compound & symmetry & case & method & remark & result & lab value \\
\hline
ZnPbCl6 & R-3 & - & PBE & doubtful & hole eff. mass (directional harmonic avg.) 0.959 m_0 & - \\
BiAuSSe & R3m & - & PBEsol & - & density of states N(E) averaged over approximately EF ± 0.2 eV 0.214 states/eV per atom; Fermi velocity averaged over the Fermi surface 6.066 10⁵ m/s & - \\
Sc6C5N & C2/m & - & r2SCAN & - & formation enthalpy -0.63 eV atom⁻¹ & - \\
Li2AuSn & F-43m & - & PBE+D3(BJ) & - & lowest ω_opt(Γ) (< 0 if imaginary) 122.8 1/cm & - \\
inverse perovskite barium lithium fluoride & - & - & GW (G0W0 from PBE) & - & computed direct band gap 9.877 eV & band gap 9.8 eV \\
AlGa2BN4 & Cm & - & PBE & - & V/N 9.9 Å3/atom & - \\
NbTi2Zr2N5 & C2/m & -1% biaxial strain parallel to (001) & rev-vdW-DF2 & - & computed band-gap energy 0.00 eV & - \\
Ba2S3 & I41md & uniaxial strain ∥ [001]: +1.5% & HSE06@PBE & - & computed direct band gap 2.555 eV & - \\
Sn2Ge2Se5S3 & - & sheet, -2.4% biaxial strain in its plane & GLLB-SC & - & computed band-gap energy 0.66 eV & - \\
α-quartz silicon(IV) oxide & - & - & LDA & - & computed direct band gap 7.310 eV & SiO2 (P42/mnm): optical gap 8.75 eV (single crystal, 290 K, optical absorption threshold) \\
NbTaO5 & Pmm2 & +2% biaxial strain parallel to (001) & PBE & - & V/N 13.0 Å3/atom & - \\
zinc-blende indium monophosphide & - & +0.5% biaxial strain parallel to (001) & Vashishta (force field) & - & strain energy Es 0.372 meV per atom; half-trace of the in-plane stress tensor (compression negative) 0.469 GPa & - \\
ordered Ge1.5Si1.5N4 & Pm & - & PBE+D3(BJ) & - & computed band-gap energy 3.23 eV & - \\
CuGaPCl & I212121 & -1% biaxial strain in the (001) plane & PBE & - & V/N 21.6 Å3/atom & - \\
Zn2AsI & R3m & - & LDA & - & computed band-gap energy 0.18 eV & - \\
In4GaSb3As2 & Imm2 & - & PET-MAD-S 1.6 (machine-learned potential) & - & bulk modulus B 48 GPa & - \\
HfWO4 & I-4m2 & - & PBEsol & - & density of states N(E) averaged over approximately EF ± 0.2 eV 0.433 states/eV per atom & - \\
InVP2Br2 & P-6m2 & -3% uniaxial strain along [1-100] & LDA & - & V/N 21.6 Å3/atom & - \\
ordered GeSe1.5S0.5 & - & 2D sheet & PBE & - & formation enthalpy -0.15 eV atom⁻¹ & - \\
ordered Sn0.25Si0.75O2 & P2/m & -0.8% biaxial strain parallel to (001) & PBEsol & - & distance from silicon to the furthest atom in its first coordination sphere 1.821 Å; (001) out-of-plane strain 0.807 % & - \\
Al2GaGdO6 & R3 & - & PBE & - & V/N 10.4 Å3/atom & - \\
HfW & Cmmm & - & PBEsol & - & density of states N(E) averaged over approximately EF ± 0.2 eV 1.149 states/eV per atom; Fermi velocity averaged over the Fermi surface 5.207 10⁵ m/s & - \\
CuAu-ordered Ga2SbAs & P-4m2 & - & PET-OMAD-S+D3(BJ) (machine-learned potential) & - & V/N 24.7 Å3/atom & - \\
NaYF4 (sodium yttrium tetrafluoride) & R-3m & with the lattice vectors of NaInF4 & PET-MAD-S 1.6 (machine-learned potential) & - & Hill shear modulus 35.70 GPa; VRH Young's modulus 92.27 GPa; elastic stiffness constant C11 177.2 GPa; elastic stiffness constant C12 63.59 GPa; elastic stiffness constant C13 59.03 GPa; elastic stiffness constant C33 61.55 GPa & - \\
CoFe3B4 & Pm & uniaxial strain ∥ [010]: +1.5% & PBE & - & density of states N(E) averaged over approximately EF ± 0.2 eV 0.713 states/eV per atom; spin polarisation near the Fermi level -72.91 %; largest local magnetic moment (spin contribution) 1.270 μ_B; strain energy Es 1.528 meV per atom; uniaxial stress (tension positive) 4.059 GPa & - \\
Al2GaPAs2 & P3m1 & uniaxial strain ∥ [0001]: -1% & PBEsol & - & computed direct band gap 1.349 eV & - \\
ordered RbGeCl1.5Br1.5 & P-4m2 & - & LDA & - & computed direct band gap 0.381 eV & - \\
Fe2OSe & R-3m & - & PBEsol & - & formation enthalpy -0.34 eV atom⁻¹ & - \\
TaHfN & Pm & - & PBEsol & - & V/N 13.9 Å3/atom & - \\
Zr2CN & Pmmn & - & LDA & - & density of states N(E) averaged over approximately EF ± 0.4 eV 0.380 states/eV per atom & - \\
rock-salt titanium(III) nitride & - & -4.5% biaxial strain parallel to (001) & LDA & - & lowest ω_opt(Γ) (< 0 if imaginary) 477.1 1/cm & - \\
NaBiS2 (sodium bismuth disulfide) & I41/amd & +1% biaxial strain parallel to (001) & PBEsol & - & unit-cell parameter a 5.678 Å; c-axis lattice parameter 11.56 Å; calculated density 5.276 g cm⁻³; average nearest-neighbor distance ⟨dNN⟩ 2.803 Å; minimum distance from Bi to its nearest neighbors 2.791 Å; distance from bismuth to the furthest atom in its first coordination sphere 2.841 Å & - \\